Computed values

InAl5P6 (space group Cm, No. 8), (010) surface, 11.7 Å thick film | GGA-PBEsol | specific surface energy 1.0 J/m2
rock-salt sodium bromide (space group Fm-3m, No. 225), (110) surface, 12.6 Å thick film | HSE06@PBE | theoretical Eg (direct) 4.805 eV [measured: bulk NaBr (NaCl structure, Fm-3m): band gap = 7.5 eV (approximate value)]
Hf2LaNaO6 (space group I-42m, No. 121) | r²SCAN | lattice parameter a 5.654 angstrom | unit cell dimension c 8.240 angstrom | theoretical density 7.753 g/cm3 | mean distance to the closest neighbouring atom 2.159 angstrom | average bond length from Hf to its 6 closest atoms 2.064 angstrom
B2 CoAl (space group Pm-3m), (110) surface, 14.1 Å film | GGA-PBE | specific surface energy 2.1 J/m2
AlInTe3 (space group R-3, No. 148), (0001) surface, 13.0 Å thick film | PBE+D3(BJ) (remark: doubtful) | average DOS within approximately ±0.2 eV of the Fermi level 0.117 states/eV per atom
VNb2N3 (space group P-6m2, No. 187) | vdW-DF-C09 | average DOS within approximately ±0.4 eV of the Fermi level 0.173 states/eV per atom
AlIn2As3 (space group Cm, No. 8) | GGA-PBEsol | cell volume per atom 26 A^3/atom
2H-WSSe (space group P63mc) | rev-vdW-DF2 | cell volume per atom 19 A^3/atom
ordered Si0.5Ge0.5 (space group I212121, No. 24), Bi_Si center (site 2 of 2), sublattice concentration 1/16 | GFN1-xTB (tight binding) | theoretical HOMO-LUMO gap 0.000 eV
LiI (space group P63mc) | GGA-PBE | lattice parameter a 4.574 angstrom | unit cell dimension c 7.413 angstrom | theoretical density 3.310 g/cm3 | mean distance to the closest neighbouring atom 2.793 angstrom | smallest interatomic separation 2.793 angstrom [measured: LiI (NaCl structure, Fm-3m): density = 4.061 g/cm³ (298 K, X-ray density, X-ray diffraction); LiI (P63mc): a = 4.514, c = 7.311 Å (film, X-ray diffraction)]
Re18SeN5 (space group R3), far pair | BLYP | average DOS within approximately ±0.4 eV of the Fermi level 0.439 states/eV per atom
rhombohedral BiFeO3 (space group R3c), Mn substituting for Fe, 1 in 6 | r²SCAN | energy of substitution -0.8 eV
rutile vanadium(IV) oxide, (100) surface, 4.5 Å thick film | GGA-PBEsol | specific surface energy 0.8 J/m2
cubic calcium titanium oxide (space group Pm-3m, No. 221) | LDA | G_Hill 121.8 GPa | Hill Young's modulus EH 305.8 GPa | elastic tensor component C11 409.0 GPa | elastic tensor component C12 107.6 GPa | elastic tensor component C44 105.6 GPa | νH 0.255 [measured: CaTiO3 (Pnma): shear modulus = 105.5 GPa (polycrystal, pulse-echo ultrasonics); CaTiO3 (perovskite, Pnma): Poisson's ratio = 0.25]
zinc-blende gallium(III) arsenide (space group F-43m, No. 216), neutral Ga_i center, As-rich environment, 32 atoms per supercell | GGA-PBEsol (remark: doubtful: it includes the strain energy of another functional's geometry) | E_form 3.0 eV
Sb2Se3, neutral Sb vacancy (6-fold site) in a sheet, 30-atom cell | GGA-PBE | theoretical largest energy gap near the Fermi level 0.950 eV | theoretical HOMO-LUMO gap 0.000 eV